DFT results

Task: estimate the PBEsol result for Heusler SnMnRh2.
Answer: atomic volume 15 Å3/atom
As measured, it has a volume of 15.20 Å³/atom (diffraction).

Task: estimate the LDA result for Ga2MgSb2 (R-3m).
Answer: atomic volume 25 Å3/atom

Q: What does r²SCAN give for ZrSiC2 (P63mc) (-0.75% uniaxial strain along [0001])?
A: The atomic volume is 13 Å3/atom.

Q: What does PBEsol give for PbGe9 (Imm2)?
A: The atomic volume is 25 Å3/atom.

Q: What does PBE give for hcp Cd (P63/mmc)?
A: The atomic volume is 23 Å3/atom.
In the lab, Cd (P63/mmc) shows a volume of 21.59 Å³/atom (diffraction).

Task: estimate the SevenNet-l3i5 (machine-learned potential) result for GaLiSe2 (P-4m2) (ordered Pm structure with 67% unlike-atom pairs).
Answer: atomic volume 24 Å3/atom
In the lab, GaLiSe2 (Pna21) shows a volume of 22.98 Å³/atom (diffraction).

Task: estimate the PBEsol result for ordered Ta0.5Nb0.5Ge2 (P2).
Answer: atomic volume 16 Å3/atom

Task: estimate the LDA result for Pb5SeTe4 (R-3m).
Answer: atomic volume 31 Å3/atom

Task: estimate the r²SCAN result for ordered PbHf0.5Zr0.5O3 (I4mm).
Answer: atomic volume 14 Å3/atom

Task: estimate the GFN1-xTB (tight binding) result for dhcp Ag.
Answer: atomic volume 19 Å3/atom
In the lab, Ag (P63/mmc) shows a volume of 18.04 Å³/atom (diffraction).

Task: estimate the PET-OMat-S (machine-learned potential) result for ordered Sc0.2In0.4Al0.4N (C2/m).
Answer: atomic volume 11 Å3/atom

Task: estimate the PET-MAD-S 1.6 (machine-learned potential) result for RuWO4 (Cmmm) (ε_biax = +2.4% in the (001) plane).
Answer: atomic volume 11 Å3/atom